Computed values

compound; symmetry; system; functional; remark; result; observed
orthorhombic MgScAg2F7; Imm2, no. 44; point defect Cl_F (site 1 of 6), substitution level 1/28; r²SCAN+D3(BJ)-ATM; -; "calculated widest gap near the Fermi level 2.398 eV; calculated gap between filled and empty levels 2.398 eV"; -
triclinic GaSeS; P1, no. 1; neutral point defect V_S (3-fold site), periodic cell with 36 atoms; HSE06; -; "calculated widest gap near the Fermi level 1.743 eV; calculated gap between filled and empty levels 1.743 eV"; -
monoclinic PtTeCl2; P2_1/m, no. 11; point defect Br_Cl (1-fold site), substitution level 1/16; r²SCAN; -; "calculated widest gap near the Fermi level 1.603 eV; calculated gap between filled and empty levels 1.603 eV"; -
tetragonal LiAg2SbSe4; I-4, no. 82; point defect Au_Ag (site 2 of 2), substitution level 1/8; MS0; -; "calculated widest gap near the Fermi level 0.536 eV; calculated gap between filled and empty levels 0.393 eV"; -
cubic K4Ta3BiO12; Im-3m, no. 229; neutral point defect V_Ta, periodic cell with 40 atoms; r²SCAN; doubtful: the moment doesn't fit the electron count, so bands are partly filled on this k-mesh; "calculated widest gap near the Fermi level 0.454 eV; calculated gap between filled and empty levels 0.000 eV"; -
rhombohedral Mg2Cd3S5; R-3m, no. 166; point defect In_Cd (site 2 of 2), substitution level 1/9; HSE06; -; "calculated widest gap near the Fermi level 1.592 eV; calculated gap between filled and empty levels 0.000 eV"; -
rhombohedral KLi6BiO6; R-3m, no. 166; -; HSE06; doubtful; calculated widest gap near the Fermi level 3.203 eV; -
Ca6SnO8; Fm-3m; Ga substituting for Sn, 1 in 4; RS-DDH; -; "calculated widest gap near the Fermi level 3.878 eV; net spin moment of the cell 1 μB; largest spin moment on one atom 0.141 μB"; -
tetragonal YBiO2F2; P-4m2, no. 115; neutral point defect V_F, periodic cell with 24 atoms; r²SCAN; -; "calculated widest gap near the Fermi level 1.014 eV; calculated gap between filled and empty levels 0.300 eV"; -
monoclinic Ba2GeP2; P2_1/c, no. 14; point defect Ag_Ge, substitution level 1/8; HSE06; -; "calculated widest gap near the Fermi level 0.845 eV; calculated gap between filled and empty levels 0.000 eV"; -
La3Y2LuO9; P3m1; neutral Y vacancy (site 1 of 2), 30-atom cell; HSE06; doubtful: the run may have ended in a false, metastable or unconverged electronic or spin state; "calculated widest gap near the Fermi level 1.429 eV; calculated gap between filled and empty levels 0.000 eV; largest spin moment on one atom 0.538 μB"; -
tetragonal Mg3In2Ge3N8; P-4, no. 81; -; DSH; -; "calculated widest gap near the Fermi level 3.115 eV; calculated gap between filled and empty levels 3.115 eV"; -
monoclinic Ba2YInSe5; P2_1, no. 4; -; HSE06; -; "calculated widest gap near the Fermi level 2.116 eV; calculated gap between filled and empty levels 2.116 eV"; Ba2YInSe5 (Cmc21): band gap 2.31 eV (powder, diffuse reflectance)
trigonal RbInW2O8; P-3m1, no. 164; point defect P_O (1-fold site), doped with 4.17% phosphorus; HLE17; -; "calculated widest gap near the Fermi level 1.915 eV; calculated gap between filled and empty levels 0.000 eV"; -
rhombohedral Ba2AgO6I; R-3, no. 148; point defect Br_I, substitution level 1/4; DSH; doubtful; calculated widest gap near the Fermi level 2.598 eV; -
Pb2PdCl6; P21/c; -; GW (G0W0 from PBE); -; "calculated widest gap near the Fermi level 2.969 eV; calculated gap between filled and empty levels 2.969 eV"; -
In2SnMoO8; Cmmm; neutral Sn-on-In antisite, 24-atom cell; r²SCAN+rVV10; doubtful: a missing or small moment may come from starting with too little spin, or none; calculated widest gap near the Fermi level 1.343 eV; -
orthorhombic SnGe2Si7; Imm2, no. 44; neutral point defect Si_Ge (next to 2 Si and 2 Sn), periodic cell with 50 atoms; HSE06; -; "calculated widest gap near the Fermi level 0.695 eV; calculated gap between filled and empty levels 0.695 eV"; -
rhombohedral RbCl; R3m, no. 160; point defect Br_Cl (site 2 of 2), substitution level 1/14; ωB97X; -; "calculated widest gap near the Fermi level 10.12 eV; calculated gap between filled and empty levels 10.12 eV"; undoped RbCl (Fm-3m): band gap 8.3 eV
monoclinic Cd5ZnS5Te; Cm, no. 8; point defect In_Cd (site 2 of 5), doped with 10% indium; HSE06; -; "calculated widest gap near the Fermi level 1.086 eV; calculated gap between filled and empty levels 0.000 eV"; -
trigonal BaMnZnF6; P312, no. 149; neutral point defect V_F, periodic cell with 27 atoms; GW (G0W0 from r²SCAN); -; "calculated widest gap near the Fermi level 3.340 eV; calculated gap between filled and empty levels 3.340 eV"; -
monoclinic CdZn5S5Se; Cm, no. 8; point defect As_S (site 1 of 5), substitution level 1/15; HSE06; -; "calculated widest gap near the Fermi level 1.790 eV; calculated gap between filled and empty levels 0.000 eV"; -
wolframite-type ScTaO4; -; point defect Au_Sc, substitution level 1/4; DD-r²SCANH; doubtful; calculated widest gap near the Fermi level 2.566 eV; -
CaGeTe2; Pm; Ga substituting for Ge, 1 in 8; optB88-vdW; -; "calculated widest gap near the Fermi level 0.641 eV; calculated gap between filled and empty levels 0.000 eV"; -